DFT results

| compound | symmetry | case | measured | method | remark | result |
|---|---|---|---|---|---|---|
| tetragonal Al<sub>2</sub>Cd | I4/mmm | - | - | PBE+D4 | - | average DOS within approximately ±0.4 eV of the Fermi level 0.413 states/eV per atom |
| Hf2TiSe6 | C2/m | In substituting for Hf, 25% In | - | PBE+D3(BJ) | - | average DOS within approximately ±0.4 eV of the Fermi level 0.251 states/eV per atom |
| trigonal Al<sub>2</sub>GaInO<sub>6</sub> | P-3m1 | chlorine-on-oxygen substitution (Cl<sub>O</sub>) (next to 1 Al and 3 Ga), 5.56% Cl | - | WC | - | theoretical largest spacing between adjacent energy levels near the Fermi level 2.489 eV; theoretical E<sub>LUMO</sub> − E<sub>HOMO</sub> 0.000 eV |
| monoclinic AlAs<sub>2</sub>Ga | Cm | - | - | PBEsol | - | CBM effective mass 0.07 m₀ |
| NaBiS2 | R-3m | - | NaBiS2 (alloy, Fm-3m): band gap = 1.4 eV (nanostructure, optical absorption) | HSE06 | - | theoretical VBM–CBM gap 2.12 eV |
| Nb(001) slab | - | 9.8 Å film | Nb (Im-3m): mean surface energy = 2.21 J/m² (at melting point, in vacuum, zero creep) | EAM (force field) | - | surface formation energy 2.35 J m-2 |
| monoclinic Hf<sub>3</sub>N<sub>4</sub>O<sub>6</sub>Zr<sub>3</sub> | Cm | - | - | PBE | - | formation energy per atom -2.65 eV atom⁻¹ |
| rhombohedral BeCTeTi | R3m | - | - | PBE | doubtful: it includes the strain energy of another functional's geometry | formation energy per atom 0.31 eV atom⁻¹ |
| LiSbTe2 | P-3m1 | - | - | PBEsol | without LO-TO splitting | highest-frequency Γ mode without LO–TO splitting 252 cm^-1 |
| BiSb<sub>3</sub>Se<sub>2</sub>Te<sub>4</sub> | - | nanosheet | - | LDA | - | conduction band minimum below the vacuum level 4.79 eV |
| Ga8Se7S | P3m1 | neutral Se vacancy (site 7 of 7), 48-atom cell, from the pure elements | - | PET-OMat-S+D3(BJ) (machine-learned potential) | - | E<sub>f</sub> 2.74 eV |
| Li2PdH4 | I4/mmm | neutral Pd-on-Li antisite, 28-atom cell | - | revTPSS | doubtful | net μ<sub>spin</sub> per cell 0.168 μ_B; maximum local spin moment 0.076 μ_B |